[EAM (force field)] Mg2Pb in Fm-3m, -1.5% uniaxial strain along [001]: volume per atom = 30.6 Å³/atom; vs measured: unstrained Mg2Pb (Fm-3m): volume 26.38 Å³/atom (293 K, diffraction)
[WC] Ti3AlC2 in P63/mmc, -1.5% uniaxial strain along [0001]: volume per atom = 12.4 Å³/atom
[MACE-MPA-0 (machine-learned potential)] Sn₂CGe in No. 6, external pressure of 12 GPa: volume per atom = 17.3 Å³/atom
[GGA-PBEsol] MnGa₂PbO₆ in No. 187: volume per atom = 12.1 Å³/atom
[GGA-PBE] CdZn₅O₆ in No. 25: volume per atom = 13.1 Å³/atom
[MACE-MPA-0 (machine-learned potential)] ordered Hf₀.₅Zr₀.₅O₂ in No. 115, biaxial ε_∥ = -1.5%, (100) plane: volume per atom = 11.3 Å³/atom
[LAK] rutile tin dioxide in No. 136: volume per atom = 12.3 Å³/atom; vs measured: volume 11.92 Å³/atom (diffraction)
[PBE+D3(BJ)] Hf3VS8 in P2/m, +2% uniaxial strain along [010]: volume per atom = 20.6 Å³/atom
[LAK] MgPbO₂ in No. 129, ε_[001] = -1.6%, uniaxial: volume per atom = 18.7 Å³/atom
[LDA] antiperovskite lithium oxybromide: volume per atom = 11.7 Å³/atom; vs measured: volume 13.35 Å³/atom (diffraction)
[LDA] copper gallium oxide (CuGaO₂) in No. 160: volume per atom = 11.6 Å³/atom; vs measured: CuGaO2 (R-3m): volume 11.32 Å³/atom (diffraction)
[vdW-DF-C09] Mg2SO in P4/mmm: volume per atom = 14.0 Å³/atom
[GGA-PBE] YAl7N8 in P3m1: volume per atom = 11.5 Å³/atom
[PET-OMat-S (machine-learned potential)] Na₄ZrCO₆ in No. 5, biaxial ε_∥ = +1.5%, (010) plane: volume per atom = 14.9 Å³/atom
[LDA] Co₃NiSi₄ in No. 146, ε_[0001] = +1.2%, uniaxial: volume per atom = 10.5 Å³/atom
[GGA-PBEsol] VNb2CN2 in P-6m2: volume per atom = 10.1 Å³/atom